Computed values

compound  symmetry  system  method  remark  result  expt.
TaRe  Cmmm  +0.5% uniaxial deformation along [010]  PET-OMat-S (machine-learned potential)  without LO-TO splitting  highest-frequency Γ mode without LO–TO splitting 195 1/cm  -
HfZr3TiN5  Cm  -1.2% uniaxial strain along [001]  PBE  -  density of states within about 0.2 eV of the Fermi energy 0.357 states/eV per atom  -
CoWP  Pnma  +1% biaxial strain in the (001) plane, other dimensions held  PBE  -  E(ε) − E(0) 4.416 meV per atom; mean in-plane stress (negative in compression) 5.754 GPa  -
SrSnF₄  R3̄m  -  SevenNet-l3i5 (machine-learned potential)  -  C44 28.88 GPa; VRH Poisson's ratio 0.326; polycrystalline longitudinal sound velocity 4.710 km s⁻¹; aggregate shear-wave velocity VS 2.391 km s⁻¹; Debye temperature ΘD from the average sound velocity 311.5 K  -
Ba₂SrTi₃O₉  Cmmm  pressurized to 16 GPa  PBE+U  -  effective mass of electrons 0.60 m_e  -
GaAlN₂  P3m1  under biaxial strain of -0.5% in the (0001) plane  PW91  doubtful: it includes the strain energy of another functional's geometry  E(ε) − E(0) 5.538 meV per atom  -
BaMgTi₂O₆  Pmm2  -  PBE  -  calculated electronic band gap 2.58 eV  -
MnPS3  C2/m  -1.6% biaxial strain in the (001) plane  LDA  -  calculated lowest direct bandgap 0.873 eV  unstrained MnPS3 (C2/m): optical gap = 2.94 eV (with localised transitions between d levels at lower energies, at 5 K)
Al₄TiC₄  P3̄m1  in the Al₄ZrC₄ lattice  PBE  -  calculated electronic band gap 0.00 eV  -
TaNb₄N₅  R3̄m  pressurized to 8 GPa  SevenNet-0 (machine-learned potential)  -  average volume per atom 10.7 Å3/atom  -
Cs₃NbO₈  I4̄2m  -  MACE-MPA-0 (machine-learned potential)  -  average volume per atom 20.0 Å3/atom  -
Mg₃Zn₃S₅Se  P3m1  -  r2SCAN  -  formation energy from the elements -1.29 eV/atom  -
SiGe  Cm  -  PBEsol  -  lattice parameter along the a axis 20.41 Å; b 3.932 Å; unit cell dimension c 6.803 Å; density 3.898 g/cm3; average nearest-neighbor distance ⟨dNN⟩ 2.395 Å; β (conventional cell) 109.4 °  -
Cs2ZrWCl6  P-3m1  -  PBE  -  formation energy from the elements -1.37 eV/atom  -
WMo3S5Se3  Pm  +1% uniaxial strain along [010]  PBE+D3(BJ)  -  lattice parameter along the a axis 5.522 Å; b 3.230 Å; unit cell dimension c 12.39 Å; density 6.529 g/cm3; average nearest-neighbor distance ⟨dNN⟩ 2.430 Å; smallest first-neighbour distance of sulfur 2.391 Å  -
β-cobalt  -  -  rSCAN  -  net magnetization 1.86 μ_B/atom  saturation moment per atom = 1.7 μB (fcc, bulk phase value)
paraelectric lithium niobate  -  under biaxial strain of +1% in the (112̄0) plane  PBE  -  calculated electronic band gap 2.44 eV  unstrained LiNbO3 (R3c): optical gap = 3.9 eV (single crystal)
CrTaTe₄  P6̄m2  -  LDA (VWN)  doubtful: the cells may be in different spin or electronic states, so their differences needn't come from the stated change  net magnetization 0.32 μ_B/atom  -
K₂TaNbO₆  R3m  ε_biax = -2.25% in the (0001) plane, all other strains zero  LDA  doubtful  hole effective mass mh* harmonically averaged over directions 1.352 m_e  -
zinc-blende SnGe  -  -  LDA  doubtful: it includes the strain energy of another functional's geometry  structural energy difference relative to the R3̄m form -80.08 meV per atom  -
Ca₂PbO₄ (calcium plumbate)  Pbam  -  HSE06@PBE  -  calculated electronic band gap 2.72 eV  band gap = 2.94 eV (orthorhombic, powder)
B₃NPAs  P3m1  -  PBE  -  polycrystalline shear modulus in the Voigt-Reuss-Hill approximation 83.67 GPa; VRH-averaged elastic modulus E 215.5 GPa; C11 261.8 GPa; C12 168.9 GPa; C13 51.25 GPa; C33 460.6 GPa  -
Na₂MgSiO₄  C222₁  in the Na₂CdSiO₄ lattice  LDA  -  calculated lowest direct bandgap 3.102 eV  -
Sn₂SSeTe₂  P3m1  -  PBE+D3(BJ)  -  density of states within about 0.4 eV of the Fermi energy 0.408 states/eV per atom  -
Ge2SbGaTe5  P3m1  -0.8% biaxial strain in the (0001) plane  LDA  -  average volume per atom 26.2 Å3/atom  -
TiCoNiSi₆  P3m1  [0001], [112̄0] shear strain component = +1.5%  PBE  -  density of states within about 0.2 eV of the Fermi energy 0.260 states/eV per atom; E(ε) − E(0) 0.971 meV per atom; shear component of the stress tensor 1.462 GPa  -
NaSb  P2₁/c  -  PBEsol  -  calculated lowest direct bandgap 0.602 eV  band gap = 0.82 eV
GaAl₂H₉  P3̄m1  -  PET-OMat-S (machine-learned potential)  -  formation energy from the elements 0.08 eV/atom  -
chalcopyrite copper indium diselenide  -  -  PBEsol  -  lattice parameter along the a axis 5.766 Å; unit cell dimension c 11.61 Å; density 5.790 g/cm3; average nearest-neighbor distance ⟨dNN⟩ 2.453 Å  a = 5.782 Å (chalcopyrite), density = 5.77 g/cm³ (chalcopyrite)
Sb₂Ge₃O₉  -  2D sheet, uniaxial ΔL/L0 = +1% along the in-plane direction orthogonal to a shortest lattice vector  PBEsol  -  conduction band minimum below the vacuum level 2.38 eV  -
LiF  Fm-3m  +1% biaxial strain in the (001) plane  RPBE+D3  -  E(ε) − E(0) 0.129 meV per atom; mean in-plane stress (negative in compression) 0.975 GPa  -
MgMnSeTe  Pm  -1% uniaxial strain along [001]  PET-OMat-S (machine-learned potential)  -  average volume per atom 23.0 Å3/atom  -